DFT results

With optB86b-vdW, we obtain for tetragonal aluminum thiophosphate in I4̄, no. 82 an atomic volume of 22.1 Å^3/atom. Measurements on AlPS4 (P222) find a volume of 23.99 Å³/atom (diffraction).

With r2SCAN+rVV10, we obtain for triclinic Pb₅Re₂O₁₂ in P1̄, no. 2 (remark: without LO-TO splitting) a highest optical phonon frequency at Γ of 1001 1/cm.

With DFT-PBE, we obtain for tetragonal Au₃PbGe in P4mm, no. 99 a net magnetic moment μ of 0.00 Bohr magnetons per atom.

Calculations on cubic MgHf₂Mo in Fm3̄m, no. 225 with DFT-PBEsol yield a heat of formation of 0.08 eV/atom.

Calculations on B2 cesium chloride with r2SCAN, of the electrons alone, at long wavelengths yield a birefringence magnitude of 0.000 and a refr. index of 1.660. In experiments on CsCl (Pm-3m), the refractive index is 1.62 (cubic, single crystal, at 2000 nm, 298 K).

Calculations on cubic NbPdZn₂ in Fm3̄m, no. 225 with DFT (LDA) yield a net magnetic moment μ of 0.00 Bohr magnetons per atom.

Calculations on hexagonal YMg₂ZnN₃ in P6₃/mmc, no. 194 (temperature: 300, mass of: Mg, mass: 65.4) with Boltzmann equation in r2SCAN, with Mg's mass set to 65.4 yield a wave-like tunneling fraction of the lattice thermal conductivity at 300 K from the Boltzmann transport equation in r2SCAN with the mass of one element altered of 2 %, a four-phonon contribution to the total scattering rate of heat-carrying phonons at 300 K with one element's mass modified (BTE, r2SCAN) of 4 % and a phonon mean free path at 50% cumulative lattice thermal conductivity at 300 K (BTE, r2SCAN, one element's mass changed) of 33.3 nm.

With DFT (r2SCAN), we obtain for monoclinic tin monoxide in P2₁/c, no. 14 a net magnetic moment μ of 0.00 Bohr magnetons per atom.

With DFT (r2SCAN), we obtain for HgTaS2 in P-6m2 an atomic volume of 22.4 Å^3/atom.

With r2SCAN+rVV10, we obtain for Ti₂CdC MAX phase a solar absorption efficiency of a flat surface of 47 %, a plasmonic quality factor −ε_1/ε_2 at 633 nm of 0.01, a reflectance at 633 nm of 48 %, a light transmittance τ_v of a layer of thickness 10 nm under daylight illumination of 35 % and a polarization contrast in reflectance at 633 nm of 3 points.

With r2SCAN+rVV10, we obtain for hexagonal BaGe₃ in P6₃/mmc, no. 194 a heat of formation of -0.42 eV/atom.

Calculations on hexagonal SrPd₉Sb₂P₃ in P6̄2m, no. 189 with DFT (r2SCAN) yield a heat of formation of -0.37 eV/atom.